DFT results

Within HSE06, PbVO3 [Pnma] (on the lattice of CaVO3) (remark: doubtful) is found to have a DOS within ~0.4 eV of E_F of 0.277 states/eV per atom.
Zr2TiCo2Si3 [Cmc21] (+1% biaxial strain in the (001) plane) was studied in HSE06, where its DOS within ~0.4 eV of E_F equals 0.509 states/eV per atom, its energy relative to the unstrained structure equals 3.503 meV/atom and its average in-plane normal stress (+ tensile, − compressive) equals 3.714 GPa.
Within PBEsol, FeCoPd₄Ni₁₀ [#12] (-0.5% uniaxial strain parallel to [010]) is found to have a DOS within ~0.4 eV of E_F of 1.276 states/eV per atom, an electron spin polarization in an energy window around E_F of -51.85 %, a largest on-site spin moment of 2.724 μB, an energy relative to the unstrained structure of 0.191 meV/atom and a uniaxial stress σ (positive in tension) of -1.053 GPa.
Zr₃IrCo₂ [#164] was studied in PBEsol (remark: not the ground state), where its DOS within ~0.4 eV of E_F equals 0.966 states/eV per atom, its electron spin polarization in an energy window around E_F equals -4.68 % and its largest on-site spin moment equals 1.061 μB.
Within HSE06, UPd2Ge2 [I4/mmm] is found to have a DOS within ~0.4 eV of E_F of 0.578 states/eV per atom and a largest on-site spin moment of 2.675 μB. When it is measured, the ordered moment is 1.97 μB (powder, for U, 4.2 K, neutron diffraction).
Within r2SCAN, AgAlSe₂ [#8] is found to have a DOS within ~0.4 eV of E_F of 0.116 states/eV per atom and a total energy with respect to the I4̄2d-ordered phase of 181.5 meV/atom.
HfSn₃TeS₇ [#6] was studied in MS-PBEl, where its DOS within ~0.4 eV of E_F equals 0.109 states/eV per atom.
Within LDA (VWN), Co₂PtNi₃ [#166] is found to have a DOS within ~0.4 eV of E_F of 1.295 states/eV per atom, an electron spin polarization in an energy window around E_F of -56.22 % and a largest on-site spin moment of 1.809 μB.